Computed values

With PBEsol, we obtain for orthorhombic NbRuPdCu in Pmmm (remark: without LO-TO splitting) a highest zone-center phonon of 232 cm⁻¹. With LDA, we obtain for orthorhombic ordered Sn0.5Ge0.25Si0.25 in Pmm2 a transverse speed of sound in a polycrystal of 2.689 km/s and an elastic Debye temperature of 298.0 K. With EAM (force field), we obtain for tetragonal AlZr2Au3 in P4/mmm (remark: without LO-TO splitting) a highest zone-center phonon of 194 cm⁻¹. Calculations on orthorhombic CdPb3S2Se2 in Pmm2 (on the lattice of MgPb3S2Se2) with HSE06 yield a computed band gap of 0.37 eV. Calculations on monoclinic strontium molybdate (SrMoO4) in P2_1/m with PBE0 yield a volume of 15.6 Å³ per atom. Measurements on SrMoO4 (I41/a) find a volume of 14.71 Å³/atom (diffraction). Calculations on tetragonal Ir5Ni in P4/mmm (+1% biaxial strain in the (110) plane) with r²SCAN yield a volume of 13.8 Å³ per atom. With PBEsol0, we obtain for orthorhombic tridymite (silicon dioxide) in C222_1 (-3% uniaxial strain along [001], other dimensions held) a computed band gap of 8.22 eV. When unstrained SiO2 (P3221) is measured, the optical gap is 9.65 eV (low-loss EELS onset). With r²SCAN, we obtain for Al2SiS in I-42d a computed smallest direct gap of 1.808 eV.